Computed values

Within optB88-vdW, AuAlTe2 in P3m1 (-3.6% biaxial strain in the (0001) plane) is found to have a cell volume per atom of 31.4 A^3/atom. Within CHGNet 0.3.0 (machine-learned potential), MnFe4 in I4/mmm (-2% biaxial strain in the (001) plane) is found to have a total energy per atom referenced to zero strain of 0.670 meV atom⁻¹ and a direction-averaged in-plane stress σip (positive for tension) of -1.256 GPa. Within PET-OMat-S (machine-learned potential), Ti2InCN2 in Cm (+2% uniaxial strain along [100]) is found to have a cell volume per atom of 11.1 A^3/atom. Within r2SCAN+D3(BJ)+SOC, Sr2Pt5Zn5 in Amm2 is found to have a DOS near EF (about ±0.4 eV) of 0.369 states/eV per atom. hexagonal LuRuB in P-62m was studied in DFT-PBEsol, where its DOS near EF (about ±0.2 eV) equals 0.737 states/eV per atom. Within PET-OMAD-S (machine-learned potential), tetragonal GeSb2Se4 in I-4m2 is found to have a cell volume per atom of 25.3 A^3/atom. tetragonal Ti3Ta2Al11 in P4mm was studied in DFT-PBEsol, where its DOS near EF (about ±0.4 eV) equals 0.404 states/eV per atom. rhombohedral TiSiC2 in R3m was studied in PET-MAD-S 1.6 (machine-learned potential), where its cell volume per atom equals 11.7 A^3/atom. Within DFT-r2SCAN, trigonal TiMo2ReS8 in P3m1 ((0001) in-plane biaxial strain of +3%) is found to have a largest single-site spin moment (m_max) of 0.489 μB. monoclinic GeSi2O6 in C2 (lattice parameters set to ZrSi2O6 values) was studied in DFT-PBE, where its calculated smallest valence-to-conduction band gap at the same k-point equals 3.555 eV. Within DFT-r2SCAN, hexagonal Zr4Al3C6 in P63/mmc (-1.5% uniaxial strain parallel to [0001]) is found to have a DOS near EF (about ±0.4 eV) of 0.084 states/eV per atom, a total energy per atom referenced to zero strain of 3.222 meV atom⁻¹ and a uniaxial stress σ (positive in tension) of -5.498 GPa. As measured, ZnSnSb2 (I-42d) at ambient pressure has a band gap of 0.4 eV. ZnSnSb2 in I-42d (at 4 GPa) was studied in optB88-vdW, where its calculated electronic band gap equals 0.00 eV.